When MgZnO2 in P3m1 (-2% biaxial strain in the (0001) plane) is calculated with PBEsol on HSE06 bands + SOC, the electron mobility at 300 K (mean over directions) is 189.7 cm²/(V s), the electron mobility at 300 K (in the strained plane, on average) is 206.2 cm²/(V s) and the electron mobility at 300 K (normal to the strained plane) is 156.7 cm²/(V s).
When chalcopyrite zinc silicon nitride (at 10 gigapascals) is calculated with PBEsol on HSE06 bands + SOC, the electron mobility at 300 K (mean over directions) is 444.3 cm²/(V s), the electron mobility at 300 K (in the basal plane) is 498.1 cm²/(V s), the electron mobility at 300 K (along c) is 336.7 cm²/(V s), the hole mobility at 300 K (mean over directions) is 51.04 cm²/(V s), the hole mobility at 300 K (in the basal plane) is 52.42 cm²/(V s) and the hole mobility at 300 K (along c) is 48.30 cm²/(V s).
When Be1 Li1 Sb1 in P6₃mc is calculated with PBEsol on HSE06 bands + SOC, the electron mobility at 300 K (mean over directions) is 159.2 cm²/(V s), the electron mobility at 300 K (in the basal plane) is 211.4 cm²/(V s), the electron mobility at 300 K (along c) is 54.91 cm²/(V s), the hole mobility at 300 K (mean over directions) is 573.2 cm²/(V s), the hole mobility at 300 K (in the basal plane) is 404.9 cm²/(V s) and the hole mobility at 300 K (along c) is 909.9 cm²/(V s).
As measured, SnS (Pnma) has an electron mobility of 92 cm²/(V s) (single crystal, 1.7e+18 carriers per cm³, 298 K, n-type, S-deficient SnS1-x (Sn:S about 1:0.96)). As measured, unstrained SnS (Pnma) has a hole mobility of 90 cm²/(V s) (295 K). When SnS in Cmc21 (-4.5% biaxial strain in the (001) plane) is calculated with PBEsol on HSE06 bands + SOC, the electron mobility at 300 K (mean over directions) is 256.5 cm²/(V s), the electron mobility at 300 K (in the strained plane, on average) is 277.5 cm²/(V s), the electron mobility at 300 K (normal to the strained plane) is 214.6 cm²/(V s), the hole mobility at 300 K (mean over directions) is 106.5 cm²/(V s), the hole mobility at 300 K (in the strained plane, on average) is 80.94 cm²/(V s) and the hole mobility at 300 K (normal to the strained plane) is 157.6 cm²/(V s).
When unstrained SiC (4-layer polytype, P63mc) is measured, the electron mobility is 900 cm²/(V s) (300 K, handbook's upper value for pure samples). When unstrained SiC (4H, P63mc) is measured, the hole mobility is 115 cm²/(V s) (298 K). When SiC in P-6m2 (-1% uniaxial strain along [0001]) is calculated with PBEsol on HSE06 bands + SOC, the electron mobility at 300 K (mean over directions) is 253.2 cm²/(V s), the electron mobility at 300 K (along the stress) is 94.29 cm²/(V s), the electron mobility at 300 K (across the stress, on average) is 332.7 cm²/(V s), the hole mobility at 300 K (mean over directions) is 64.43 cm²/(V s), the hole mobility at 300 K (along the stress) is 30.75 cm²/(V s) and the hole mobility at 300 K (across the stress, on average) is 81.27 cm²/(V s).
When Sc3InN4 in Pm-3m (at 5 GPa) is calculated with PBEsol on HSE06 bands + SOC, the electron mobility at 300 K (mean over directions) is 385.1 cm²/(V s) and the hole mobility at 300 K (mean over directions) is 246.7 cm²/(V s).
We ran PBEsol on HSE06 bands + SOC on Bi1 Cs1 S2 in R3m and found that its electron mobility at 300 K (mean over directions) is 62.01 cm²/(V s), its electron mobility at 300 K (in the basal plane) is 81.07 cm²/(V s) and its electron mobility at 300 K (along c) is 23.88 cm²/(V s).
We ran PBEsol on HSE06 bands + SOC on Al2 As2 Ca1 in R3̄m and found that its electron mobility at 300 K (mean over directions) is 139.2 cm²/(V s), its electron mobility at 300 K (in the basal plane) is 184.2 cm²/(V s), its electron mobility at 300 K (along c) is 49.34 cm²/(V s), its hole mobility at 300 K (mean over directions) is 449.0 cm²/(V s), its hole mobility at 300 K (in the basal plane) is 246.6 cm²/(V s) and its hole mobility at 300 K (along c) is 853.7 cm²/(V s).
When ordered Na₀.₅Li₁.₅Se in P4̄m2 is calculated with PBEsol on HSE06 bands + SOC, the electron mobility at 300 K (mean over directions) is 94.65 cm²/(V s), the electron mobility at 300 K (in the basal plane) is 94.21 cm²/(V s) and the electron mobility at 300 K (along c) is 95.52 cm²/(V s).
In experiments on GaS (P63/mmc), the electron mobility is 25 cm²/(V s) (single crystal, 298 K, Hall mobility, n-type, under illumination, photo-Hall effect), the electron mobility is 12 cm²/(V s) (Hall mobility), the hole mobility is 80 cm²/(V s) and the hole mobility is 80 cm²/(V s) (295 K). We ran PBEsol on HSE06 bands + SOC on GaS in R3m and found that its electron mobility at 300 K (mean over directions) is 92.50 cm²/(V s), its electron mobility at 300 K (in the basal plane) is 96.65 cm²/(V s), its electron mobility at 300 K (along c) is 84.20 cm²/(V s), its hole mobility at 300 K (mean over directions) is 66.66 cm²/(V s), its hole mobility at 300 K (in the basal plane) is 20.93 cm²/(V s) and its hole mobility at 300 K (along c) is 158.1 cm²/(V s).
Experiment gives GaP (zincblende, F-43m) an electron mobility of 160 cm²/(V s) (300 K, donor density about 1e17 cm-3). Experiment gives unstrained GaP (zincblende, F-43m) a hole mobility of 150 cm²/(V s) (300 K). We ran PBEsol on HSE06 bands + SOC on wurtzite gallium monophosphide in P6₃mc ((101̄0) in-plane biaxial strain of +3.6%) and found that its electron mobility at 300 K (mean over directions) is 253.7 cm²/(V s), its electron mobility at 300 K (in the strained plane, on average) is 350.0 cm²/(V s), its electron mobility at 300 K (normal to the strained plane) is 60.98 cm²/(V s), its hole mobility at 300 K (mean over directions) is 375.8 cm²/(V s), its hole mobility at 300 K (in the strained plane, on average) is 170.1 cm²/(V s) and its hole mobility at 300 K (normal to the strained plane) is 787.0 cm²/(V s).
We ran PBEsol on HSE06 bands + SOC on Rh1 Te1 Y1 in F4̄3m and found that its electron mobility at 300 K (mean over directions) is 728.7 cm²/(V s) and its hole mobility at 300 K (mean over directions) is 845.0 cm²/(V s).
When Sr₃As₂ (tristrontium diarsenide) in P3̄m1 is calculated with PBEsol on HSE06 bands + SOC, the electron mobility at 300 K (mean over directions) is 62.77 cm²/(V s), the electron mobility at 300 K (in the basal plane) is 62.01 cm²/(V s), the electron mobility at 300 K (along c) is 64.28 cm²/(V s), the hole mobility at 300 K (mean over directions) is 56.22 cm²/(V s), the hole mobility at 300 K (in the basal plane) is 25.61 cm²/(V s) and the hole mobility at 300 K (along c) is 117.4 cm²/(V s).
We ran PBEsol on HSE06 bands + SOC on N2 O1 Zr2 in I4/mmm ((001) in-plane biaxial strain of +0.8%) and found that its electron mobility at 300 K (mean over directions) is 185.2 cm²/(V s), its electron mobility at 300 K (in the strained plane, on average) is 276.8 cm²/(V s), its electron mobility at 300 K (normal to the strained plane) is 1.989 cm²/(V s), its hole mobility at 300 K (mean over directions) is 73.84 cm²/(V s), its hole mobility at 300 K (in the strained plane, on average) is 110.5 cm²/(V s) and its hole mobility at 300 K (normal to the strained plane) is 0.546 cm²/(V s).
When SnGeSi6 in P-42m (+1.2% biaxial strain in the (001) plane) is calculated with PBEsol on HSE06 bands + SOC (remark: doubtful), the electron mobility at 300 K (mean over directions) is 3235 cm²/(V s), the electron mobility at 300 K (in the strained plane, on average) is 2722 cm²/(V s), the electron mobility at 300 K (normal to the strained plane) is 4259 cm²/(V s), the hole mobility at 300 K (mean over directions) is 1357 cm²/(V s), the hole mobility at 300 K (in the strained plane, on average) is 1256 cm²/(V s) and the hole mobility at 300 K (normal to the strained plane) is 1559 cm²/(V s).
We ran PBEsol on HSE06 bands + SOC on Li1 Rh1 Sn1 Zr1 in F4̄3m ((001) in-plane biaxial strain of -1.5%) and found that its electron mobility at 300 K (mean over directions) is 10.90 cm²/(V s), its electron mobility at 300 K (in the strained plane, on average) is 12.42 cm²/(V s), its electron mobility at 300 K (normal to the strained plane) is 7.862 cm²/(V s), its hole mobility at 300 K (mean over directions) is 27.89 cm²/(V s), its hole mobility at 300 K (in the strained plane, on average) is 30.64 cm²/(V s) and its hole mobility at 300 K (normal to the strained plane) is 22.38 cm²/(V s).